Simulation summary

BaF₆GaLi (P3̄1m); PET-MAD-S 1.6 (machine-learned potential); average volume per atom: 14 Å³/atom
InAlN2 (P3m1), -0.75% uniaxial strain along [0001]; DFT-r2SCAN; average volume per atom: 13 Å³/atom
CrTiN2 (P4/mmm); PET-OMat-S (machine-learned potential); average volume per atom: 9 Å³/atom
In₆MoTa (P4/mmm), +0.5% equibiaxial strain in (100); SevenNet-l3i5 (machine-learned potential); average volume per atom: 21 Å³/atom
MoP (molybdenum phosphide) (P6₃/mmc), -3% [11̄00] uniaxial strain; DFT-PBEsol; average volume per atom: 14 Å³/atom; vs experimental value: unstrained MoP (P-6m2): volume = 14.35 Å³/atom (diffraction)
AgGdHgPt (F4̄3m); PET-OMat-S (machine-learned potential); average volume per atom: 21 Å³/atom
NaNbO₃ (sodium niobate) (R3c); PET-OMat-S+D3(BJ) (machine-learned potential); average volume per atom: 12 Å³/atom; vs experimental value: volume = 11.93 Å³/atom (84 K, diffraction)
BaO₆SrZr₂ (R3m), +2.25% equibiaxial strain in (0001); MACE-MPA-0 (machine-learned potential); average volume per atom: 16 Å³/atom